Computed values

MnFeAl (Pmmm) by r2SCAN meta-GGA => net magnetic moment μ 1.8 μB/atom
lithium antimonate (R3c), ISPIN = 1 by r²SCAN+rVV10 => E_f -1.9 eV atom⁻¹
Cu8In7RhSe8S8(24-1) surface (C2) by r2SCAN meta-GGA => specific surface energy 0.5 J/m2
NdMg2Ga4(112) surface (Immm) by r2SCAN meta-GGA => work function φ 4.0 eV
Rh3TlPbS2 (R-3m) by HSE06 hybrid DFT => calculated band gap E_g 0.0 eV
Mn2Co2GeSi (Pmc21) by r2SCAN meta-GGA => density 7.28 g/cm³, decomposition energy ΔE_d (compound minus competing phases) 37 meV atom⁻¹, energy of cohesion 4.42 eV atom⁻¹, DOS at the Fermi level 0.15 per eV per atom
Sn8MoO12(SO4)7 (C2) by r²SCANh => E_f -1.6 eV atom⁻¹
BABF (P-62c) by r2SCAN meta-GGA => V/N 12 Å^3/atom [expt.: BaAl(BO3)F2 (P63/m): volume = 12.12 Å³/atom (diffraction)]